Simulation summary

DFT-HSE06 predicts that Ga4NP2Bi (No. 25) has a volume per atom of 20.2 A^3/atom. GAM gives In (I4/mmm) a volume per atom of 27.4 A^3/atom. When it is measured, the volume is 26.02 Å³/atom (diffraction). DFT-HSE06 predicts that TaTiNb4Si4 (P4/m) has a volume per atom of 15.5 A^3/atom. DFT-HSE06 predicts that MgCdTeS (No. 6) has a volume per atom of 29.7 A^3/atom.